Within PET-OMat-S+D3(BJ) (machine-learned potential), C20H13Br2Sb [P-1] (remark: doubtful: it relaxed to a cell whose proportions differ from the given one's by over 8%) is found to have a wavenumber of the lowest-lying optical phonon at the Brillouin zone centre (negative if imaginary) of 37.42 cm⁻¹.
C5H8NO3PS [P21/c] (at 4.5 gigapascals) was studied in HSE06+D3(BJ) (remark: doubtful), where its electron effective mass equals 5.17 m_0.
L10 titanium aluminide was studied in SG4, where its atomic volume equals 15.8 A^3/atom.
MoCo7 [P-6m2] was studied in PBEsol+SOC, where its DOS near EF (about ±0.2 eV) equals 0.973 states/eV per atom, its maximum atom-resolved spin moment equals 1.626 μ_B and its max. abs. orbital moment on a single atom equals 0.074 μ_B.
Within r2SCAN, KTlAu2I4 [I222] (ε_biax = -1.2% in the (010) plane) (remark: doubtful) is found to have an electron effective mass of 1.00 m_0.
Within PBEsol, CuInSnTeSe3 [P1] (+2.4% uniaxial strain parallel to [010]) is found to have a computed Eg^dir of 0.168 eV.
MgRh2S4 [Fd-3m] (using the MnRh2S4 cell parameters) was studied in r2SCAN, where its VRH Poisson's ratio equals 0.365, its isotropic aggregate VP equals 6.017 km/s, its speed of sound (shear waves, polycrystal) equals 2.774 km/s and its θD^el equals 355.5 K.
Sc2SbSe [Pmmn] was studied in PBEsol, where its DOS near EF (about ±0.2 eV) equals 0.499 states/eV per atom, its Voigt–Reuss–Hill shear modulus equals 46.54 GPa, its isotropic Young's modulus in the Voigt–Reuss–Hill (VRH) scheme equals 116.3 GPa, its VRH Poisson's ratio equals 0.250, its isotropic aggregate VP equals 5.101 km/s and its speed of sound (shear waves, polycrystal) equals 2.946 km/s.
Within r2SCAN, SnSi7 [R-3m] is found to have a DOS near EF (about ±0.4 eV) of 0.151 states/eV per atom.
Within r2SCAN, In4Ga3P5As2 [R3m] (using the In4Ga3P5Sb2 cell parameters) is found to have an average nearest-neighbor distance of 2.660 Å and a mean distance d_avg of the 6 nearest atoms from the As site of 2.921 Å.
K6ZnCdH10 [I-42m] was studied in HSE06@PBE, where its computed Eg^dir equals 4.716 eV.
Within MS1, vanadium arsenide (VAs) [I41md] is found to have a reflectivity R(λ = 589 nm) of 47.74 %, a refractive index at a wavelength of 589 nm of 3.618, an optical constant k at λ = 589 nm of 2.523, a refractive index at a wavelength of 193 nm of 1.644 and an optical constant k at λ = 193 nm of 3.005.
Within r2SCAN, Sr2TiPbO6 [R3] (using the Sr2ZrPbO6 cell parameters) is found to have an electron effective mass of 0.48 m_0.
Within PET-OMat-S (machine-learned potential), cubic cadmium sulfide [F-43m] is found to have a bulk modulus B0 of 54 GPa. In experiments on CdS (P63mc), the bulk modulus is 62 GPa.
Within optB88-vdW, InCr4NiSe8 [F-43m] (remark: doubtful) is found to have a magnetic moment per atom of 0.78 μ_B/atom.
LiAlSiGeO6 [P2] (under biaxial strain of +1% in the (010) plane, other dimensions fixed) was studied in LAK, where its directionally averaged hole effective mass (harmonic mean) equals 2.500 m_0, its E_strain equals 1.988 meV atom⁻¹ and its average in-plane stress (tensile positive) equals 2.721 GPa.
Fe2PdMn6 [C2/m] (ε_biax = -0.8% in the (001) plane) was studied in PBEsol (remark: not the ground state; doubtful), where its longest Mn–X distance (X = first-shell neighbor) equals 2.799 Å and its strain along the (001) plane normal equals 0.695 %.
Within HSEsol, SeOCl2 [P21/m] (at 1.5 gigapascals) is found to have a computed Eg^dir of 4.160 eV and an optical transition energy (median) of 7.023 eV.
Ba2Sr2TiGeS8 [Pm] (using the Ba2Sr2PbGeS8 cell parameters) was studied in HSE06, where its average nearest-neighbor distance equals 2.479 Å and its mean distance d_avg of the 4 nearest atoms from the Ti site equals 2.245 Å.
Within PBEsol, RbKSrCr2O8 [R3m] (remark: doubtful) is found to have a directionally averaged hole effective mass (harmonic mean) of 2.651 m_0.
FeCoPd4Mn10 [C2/m] was studied in PET-OMat-S (machine-learned potential) (remark: without LO-TO splitting), where its highest optical phonon frequency at Γ equals 272 cm⁻¹.
Within PBEsol, tungsten diarsenide (WAs2) [C2/m] (ε_biax = +2.4% in the (100) plane) is found to have an atomic volume of 17.2 A^3/atom.
TaTi3O8 [R-3] was studied in PBEsol (remark: without LO-TO splitting), where its highest optical phonon frequency at Γ equals 695 cm⁻¹.
Within HSE06, Ba2HfZrF12 [C222] is found to have an atomic volume of 15.0 A^3/atom.
BiCrF6 [R-3] was studied in PBEsol+SOC, where its magnetic moment per atom equals 0.37 μ_B/atom.
HgInAs [C2/m] was studied in PBEsol, where its a equals 5.848 Å, its b-axis lattice constant equals 5.721 Å, its unit-cell parameter c equals 8.866 Å, its crystal density equals 9.225 g/cc, its average nearest-neighbor distance equals 2.786 Å and its β (conventional cell) equals 108.7 deg.
VHfPtSe6 [P3m1] was studied in r2SCAN+rVV10, where its DOS near EF (about ±0.2 eV) equals 0.306 states/eV per atom, its spin polarization near EF equals 70.64 % and its maximum atom-resolved spin moment equals 1.605 μ_B.
Within LDA, BAlN2 [Pca21] is found to have an atomic volume of 7.7 A^3/atom.
Within r2SCAN+D3(BJ)-ATM, Mg2Cd2TeSe3 [Cm] is found to have an electron effective mass of 0.17 m_0.
Within PET-OMat-S (machine-learned potential), Hf2MnCo3 [P63/mmc] (remark: not the ground state) is found to have a formation energy per atom of -0.37 eV per atom.
WMo3S6Se2 [Imm2] was studied in GFN1-xTB (tight binding) (remark: doubtful: it relaxed to a cell whose proportions differ from the given one's by over 8%), where its bulk modulus B0 equals 54 GPa.
Within PBEsol, Y4CoRh5Sn4 [Pm] is found to have a formation energy per atom of -0.76 eV per atom.